## AuCu₄ (Immm, No. 71)
DFT (r2SCAN) results
interband imaginary permittivity ε″ at 3 eV: 6.6
interband imaginary permittivity ε″ at 5 eV: 6.0

## C₁₈H₁₀O₄ (P1̄, No. 2)
r2SCAN+rVV10 results
atomic volume: 10 Å³/atom
lab value: volume 10.14 Å³/atom (173 K, diffraction)

## Al₄RhNiY₂ (Amm2, No. 38)
DFT (r2SCAN) results
Al 3p electron count per atom (filled states): 2.2
occupied Al 3p band centre relative to E_F: -2.84 eV

## Rh₃Sr₂As₄ (P4mm, No. 99)
DFT (r2SCAN) results
atomic volume: 20 Å³/atom

## Au₃Rh₂Hf₃ (P6̄2m, No. 189)
DFT (r2SCAN) results
total DOS at the Fermi energy calculated with SOC: 0.52 per eV per atom

## AuAg₂Mg₈ (C2/m, No. 12)
DFT (r2SCAN) results
atomic volume: 20 Å³/atom

## Pd₄AgSe₈ (F4̄3m, No. 216)
DFT (r2SCAN) results
remark: metallic, and in good metals electrons carry most of the heat
bulk/shear modulus ratio: 3.64
longitudinal sound velocity v_L: 3.44 km s⁻¹
speed of sound (transverse waves): 1.54 km s⁻¹
average speed of sound: 1.74 km s⁻¹
Debye temperature: 182 K
minimum lattice thermal conductivity: 0.45 W/mK

## TiCuNaSe₃ (P2₁/m, No. 11)
r2SCAN shifted to the HSE06 gap results
calculated absorption edge offset above E_g: 0.20 eV
energy at which direct absorption first reaches 10 per micrometre: 1.48 eV
α at 589 nm (direct transitions only): 26 per μm
ideal solar conversion efficiency of a 0.5 micron thick PV cell without phonon-assisted absorption: 18.3 %